First-principles data

VMgO₃ (Cmcm), vanadium-site molybdenum (Mo_V), 1/6 substitution by GW (G0W0 from r2SCAN) (remark: doubtful) => calculated widest band gap in the vicinity of the Fermi level 2.729 eV
In3Ga2P4As (Cm), neutral Cu interstitial, 30-atom cell by r2SCAN meta-GGA => calculated widest band gap in the vicinity of the Fermi level 0.931 eV, calculated HOMO-LUMO gap 0.000 eV
SnCs₂Cl₄Br₂ (I4/mmm), chlorine-site iodine (ICl), 1/16 substitution by HSE06 hybrid DFT => calculated widest band gap in the vicinity of the Fermi level 2.956 eV, calculated HOMO-LUMO gap 2.956 eV
AuKRbSb (P2₁/m) by r2SCAN+D3(BJ) => calculated widest band gap in the vicinity of the Fermi level 1.181 eV, calculated HOMO-LUMO gap 1.181 eV
SnHfS₂Se₂ (C2/m), sulfur-site phosphorus (PS) (next to 3 Sn), 1/8 substitution by r2SCANh (remark: doubtful) => calculated widest band gap in the vicinity of the Fermi level 0.671 eV, net spin magnetic moment per cell 1 μ_B, largest local magnetic moment (spin contribution) 0.235 μ_B
beta-MgMoO4 (C2/m), Ta substituting for Mg (site 2 of 2), 1 in 4 by HSE06 hybrid DFT => calculated widest band gap in the vicinity of the Fermi level 2.641 eV, calculated HOMO-LUMO gap 1.547 eV, net spin magnetic moment per cell 3 μ_B, largest local magnetic moment (spin contribution) 0.471 μ_B; vs experiment: MgMoO4 (C2/m): optical gap 4.97 eV (the energy at which the edge's Urbach tails converge, from 100 to 500 K, by optical absorption, on a single crystal)
TaLa₂KO₆ (C2/m), neutral potassium vacancy defect (VK), 40-atom simulation cell by HSE06 hybrid DFT => calculated widest band gap in the vicinity of the Fermi level 5.036 eV, calculated HOMO-LUMO gap 0.223 eV, net spin magnetic moment per cell 1 μ_B, largest local magnetic moment (spin contribution) 0.411 μ_B
Al₂GaN₃ (C2/m), neutral gallium antisite on the aluminum site (GaAl) (site 2 of 2), 48-atom simulation cell by HSE06 hybrid DFT => calculated widest band gap in the vicinity of the Fermi level 4.114 eV, calculated HOMO-LUMO gap 4.114 eV; vs experiment: Al2GaN3 (alloy, P63mc): band gap 4.87 eV (film, optical transmittance and reflectance)
InSe₃ (P1), selenium-site bismuth (BiSe) (site 6 of 6), with 8.33% bismuth by HSE06+D3(BJ) (remark: doubtful: the cells may differ in a second way, such as a distortion that only some of them made, so their differences needn't come from the stated change) => calculated widest band gap in the vicinity of the Fermi level 0.716 eV
wurtzite-stannite Cu₂MgSiS₄, magnesium-site cadmium (CdMg), 1/4 substitution by HSE06 hybrid DFT => calculated widest band gap in the vicinity of the Fermi level 2.868 eV, calculated HOMO-LUMO gap 2.868 eV; vs experiment: undoped Cu2MgSiS4 (Pmn21): band gap 3.2 eV (powder, UV/Vis/NIR diffuse reflectance)
wurtzite-derived Mg₂PN₃, magnesium-site antimony (SbMg), 1/16 substitution by DFT-LDA (remark: doubtful) => calculated widest band gap in the vicinity of the Fermi level 0.865 eV; vs experiment: undoped Mg2PN3 (Cmc21): band gap 5.3 eV (powder, N K-edge X-ray emission and absorption spectroscopy)
orthorhombic magnesium metasilicate perovskite, magnesium-site indium (InMg), 1/8 substitution by r2SCAN meta-GGA => calculated widest band gap in the vicinity of the Fermi level 4.697 eV, calculated HOMO-LUMO gap 0.338 eV; vs experiment: undoped MgSiO3 (enstatite, Pbca): band gap 8.8 eV (300 K, normal-incidence specular reflectance)
SnSrP₂O₈ (C2/m) by HISS => calculated widest band gap in the vicinity of the Fermi level 6.866 eV, calculated HOMO-LUMO gap 6.866 eV; vs experiment: SnSrP2O8 (phase not stated): optical gap 3.76 eV (UV absorption edge, UV-Vis absorption)
HfGe2Si3N8 (R-3m) by B3LYP => calculated widest band gap in the vicinity of the Fermi level 2.796 eV, calculated HOMO-LUMO gap 2.796 eV
SnTl₂F₂Cl₄ (C2/m) by PBEsol0 => calculated widest band gap in the vicinity of the Fermi level 4.675 eV, calculated HOMO-LUMO gap 4.675 eV
scheelite-type zirconium(IV) silicate, silicon-site platinum (PtSi), 1/8 substitution by GW (G0W0 from r2SCAN) => calculated widest band gap in the vicinity of the Fermi level 3.635 eV, calculated HOMO-LUMO gap 3.635 eV; vs experiment: undoped ZrSiO4 (body-centred tetragonal, I41/amd): band gap 6.5 eV (approximate)